Within r²SCAN, RbCdBr3 (Pm-3m) is found to have a formation energy of -1.53 eV/atom. Experiment gives RbCdBr3 (Pnma) a formation enthalpy of -727 kJ/mol, or -1.507 eV per atom (by solution calorimetry).

Within HSE06@PBE, CdZn2S3 (Imm2) (-0.5% biaxial strain in the (100) plane) is found to have a calculated band gap Eg of 2.61 eV.

Within PBE, CoH (Fm-3m) is found to have a total magnetic moment per atom of 0.63 Bohr magnetons per atom.

Within PBEsol, MnFePd6 (P4/mmm) is found to have an average volume per atom of 14.1 Å3/atom.

Within WC, a two-dimensional (2D) nanosheet of Hf2TiSnS8 (+3.2% biaxial strain in its plane) is found to have an energy relative to the unstrained structure of 19.34 meV per atom and an average in-plane stress (tensile positive) of 2.599 N/m.

A sheet of GeBi2Te4 (-1.6% uniaxial strain in its plane, at right angles to a shortest lattice vector) was studied in GLLB-SC, where its calculated band gap Eg equals 1.71 eV.

Within r²SCAN, HfWTi2O8 (Pmm2) (-0.75% biaxial strain in the (001) plane) is found to have a density of states within about 0.4 eV of the Fermi energy of 0.132 states/eV per atom.

AsSbSTe2 (R3m) (at 3 GPa) was studied in r2SCAN+rVV10, where its average volume per atom equals 25.8 Å3/atom.